- AlZnCu6 in Fm-3m: r²SCAN ΔEf -0.1 eV per atom
- Ir3Th in R-3m: GGA-PBE ΔEf -0.7 eV per atom
- CuSrLiSe2 in Pnma: r²SCAN+rVV10 ΔEf -1.4 eV per atom
- ordered ZrTeI0.5Br0.5 in Pmn2_1: r²SCAN+rVV10 ΔEf -1.1 eV per atom
- ScY2O3Br3 in C2/m: r²SCAN ΔEf -3.1 eV per atom
- CdI2-type CoO2: r²SCAN+U ΔEf -0.8 eV per atom
- LaTa6Ru3 in P4/mmm: r²SCAN ΔEf -0.2 eV per atom
- SrSiP2 in I-42d: r²SCAN ΔEf -0.8 eV per atom
- MoNbO5Cl in P2_1: r²SCAN+rVV10 ΔEf -2.3 eV per atom
- ThDyAsS2 in Pnma: r²SCAN ΔEf -2.0 eV per atom
- B2 AlRh, no spin: r²SCAN ΔEf -1.2 eV per atom [observed: AlRh (Pm-3m): formation enthalpy = -212.7 kJ/mol (powder, direct synthesis calorimetry)]
- Cu7Ir in Fm-3m: r²SCAN ΔEf 0.0 eV per atom